formula & symmetry & functional & result & experiment \\
\hline
MgFe2AsO4 & C2/c & r2SCAN+U & maximum local spin magnetic moment μ_spin within a sphere 3.35 μ_B; avg. spin splitting (VBM − 1 eV to VBM) 0.015 eV; average spin splitting within 1 eV above the conduction band minimum 0.037 eV; ΔE (lowest non-altermagnetic order minus lowest altermagnetic order) -0.7 meV per magnetic atom & - \\
tetragonal FePd5As & P4/mmm & DFT-r2SCAN & maximum local spin magnetic moment μ_spin within a sphere 3.66 μ_B & - \\
triclinic CsRbFeI4 & P-1 & r2SCAN+U+rVV10 & maximum local spin magnetic moment μ_spin within a sphere 3.57 μ_B & - \\
monoclinic Co3ZnB2 & C2/m & DFT-r2SCAN & maximum local spin magnetic moment μ_spin within a sphere 1.10 μ_B & - \\
monoclinic MnH2C6O4S & C2/c & r2SCAN+rVV10 & maximum local spin magnetic moment μ_spin within a sphere 4.13 μ_B & - \\
orthorhombic EuAuIn4 & Cmcm & DFT-r2SCAN & maximum local spin magnetic moment μ_spin within a sphere 6.87 μ_B & - \\
tetragonal KMnAs & P4/nmm & r2SCAN+rVV10 & maximum local spin magnetic moment μ_spin within a sphere 4.06 μ_B & ordered moment = 4.03 μB (powder, for Mn, 14 K, neutron diffraction) \\
Ni2InGeO6 & P1 & r2SCAN+U & maximum local spin magnetic moment μ_spin within a sphere 1.63 μ_B & - \\
orthorhombic CrCoB & Pnma & DFT-r2SCAN & maximum local spin magnetic moment μ_spin within a sphere 1.94 μ_B; ΔE (lowest non-altermagnetic order minus lowest altermagnetic order) -12 meV per magnetic atom & - \\
orthorhombic EuPd2Ge & Pnma & DFT-r2SCAN & maximum local spin magnetic moment μ_spin within a sphere 6.71 μ_B; avg. spin splitting (VBM − 1 eV to VBM) 0.010 eV; average spin splitting within 1 eV above the conduction band minimum 0.037 eV; ΔE (lowest non-altermagnetic order minus lowest altermagnetic order) 0.0 meV per magnetic atom & - \\
monoclinic SrMnO3 & C2/c & r2SCAN+U & maximum local spin magnetic moment μ_spin within a sphere 2.52 μ_B; ΔE (lowest non-altermagnetic order minus lowest altermagnetic order) -1.9 meV per magnetic atom & SrMnO3 (cubic perovskite, Pm-3m): ordered moment = 2.6 μB (for Mn) \\
orthorhombic CsGdZnPo3 & Cmcm & r2SCAN+rVV10 & maximum local spin magnetic moment μ_spin within a sphere 7.04 μ_B; ΔE (lowest non-altermagnetic order minus lowest altermagnetic order) -1.0 meV per magnetic atom & - \\
monoclinic Sr2InUO6 & P21/c & r2SCAN+U & maximum local spin magnetic moment μ_spin within a sphere 0.89 μ_B; avg. spin splitting (VBM − 1 eV to VBM) 0.000 eV; average spin splitting within 1 eV above the conduction band minimum 0.006 eV; ΔE (lowest non-altermagnetic order minus lowest altermagnetic order) -0.1 meV per magnetic atom & - \\
monoclinic MnP2S6 & C2 & r2SCAN+rVV10 & maximum local spin magnetic moment μ_spin within a sphere 3.09 μ_B & - \\
monoclinic Sr5AgO6 & C2/m & DFT-r2SCAN & maximum local spin magnetic moment μ_spin within a sphere 0.32 μ_B & - \\
triclinic AuRu(PO4)2 & P-1 & DFT-r2SCAN & maximum local spin magnetic moment μ_spin within a sphere 1.14 μ_B & - \\